r²SCAN run on Sc3GaAl2N6 [Cm] finished: computed Eg^dir = 3.255 eV
LDA run on ReSSe [P-1], +2% biaxial strain in the (001) plane finished: computed Eg^dir = 0.929 eV; vs lab value: unstrained ReSSe (alloy, P-1): optical gap = 1.39 eV (exciton peak in optical absorption)
rev-vdW-DF2 run on CsScCl4 [P42/nmc], -1% biaxial strain in the (001) plane finished: computed Eg^dir = 4.554 eV
PBEsol run on W3S5Te, sheet, under an in-plane biaxial strain of +0.75% finished: computed Eg^dir = 1.719 eV
GLLB-SC run on vacancy-ordered double perovskite Cs2TeCl6 [Fm-3m], +1% biaxial strain in the (001) plane finished: computed Eg^dir = 4.366 eV
HSE06@PBE run on LiH [Fm-3m] finished: computed Eg^dir = 3.973 eV
HSE06@PBE run on cubic ZrO2, pressurized to 4 GPa finished: computed Eg^dir = 5.659 eV; vs lab value: ZrO2 (monoclinic, P21/c) at ambient pressure: smallest direct gap = 5.3 eV (electron energy loss spectroscopy)
HSE06@PBE run on AgNbO2S [Ima2] finished: computed Eg^dir = 2.376 eV
PBE0 run on K2AgBr3 [P-3m1] finished: computed Eg^dir = 4.142 eV
RPBE run on Bi2ScIn3Sb2Te12, sheet finished: computed Eg^dir = 0.172 eV
LDA run on ordered Ba0.5Sr0.5ZrO3 [Amm2] finished: computed Eg^dir = 3.463 eV
PBE0@PBE run on wurtzite MgO [P63mc] finished: computed Eg^dir = 5.783 eV; vs lab value: MgO (Fm-3m): band gap = 7.8 eV (direct)
PBEsol0 run on chalcopyrite CuGaSe2 [I-42d], +1.6% biaxial strain in the (001) plane finished: computed Eg^dir = 1.822 eV; vs lab value: unstrained CuGaSe2 (chalcopyrite, I-42d): band gap = 1.7 eV (298 K)
r²SCAN run on SnSi7 [Pm] (remark: doubtful: the gap is so narrow that the bands may be crossed or inverted) finished: computed Eg^dir = 0.263 eV
r²SCAN run on B3P2N, sheet finished: computed Eg^dir = 1.179 eV
HSE06 run on rock-salt PbTe [Fm-3m], +1.6% biaxial strain in the (111) plane finished: computed Eg^dir = 1.003 eV; vs lab value: unstrained PbTe (rocksalt, Fm-3m): smallest direct gap = 0.32 eV (300 K, direct)
PBEsol run on WMoSTe3 [Imm2], -3% biaxial strain in the (010) plane finished: computed Eg^dir = 0.596 eV
GW (G0W0 from PBE) run on GaAl3N4 [P-43m], -2% biaxial strain in the (001) plane finished: computed Eg^dir = 4.601 eV; vs lab value: Al0.75Ga0.25N (alloy, wurtzite, P63mc): band gap = 5.25 eV (film, 300 K, deep-UV photoluminescence)
PBE0 run on InVO4 [I41/amd] finished: computed Eg^dir = 4.934 eV
HSE06@PBE run on ordered GaP0.5As0.5 [Pm], +2.4% biaxial strain parallel to (010) finished: computed Eg^dir = 1.571 eV; vs lab value: GaP0.5As0.5 (alloy, F-43m): smallest direct gap = 2.04 eV (polycrystal, 1e+17 carriers per cm³, 300 K, electroreflectance)
GW (G0W0 from PBE) run on MgTiO3 [P4mm] finished: computed Eg^dir = 5.041 eV; vs lab value: MgTiO3 (R-3): band gap = 3.7 eV (298 K)
GFN1-xTB (tight binding) run on BN [P-6m2], pressurized to 1.5 GPa finished: computed Eg^dir = 3.885 eV; vs lab value: BN (hexagonal (layered), P63/mmc): smallest direct gap = 6.42 eV (film, 300 K, photocurrent excitation spectroscopy)
PBE run on K4ZnP2 [R-3m], +1% biaxial strain in the (0001) plane, other dimensions held finished: computed Eg^dir = 0.990 eV
HSE06 run on ordered Ge0.125Si0.875 [Amm2], uniaxially strained by +0.5% along [001] finished: computed Eg^dir = 1.341 eV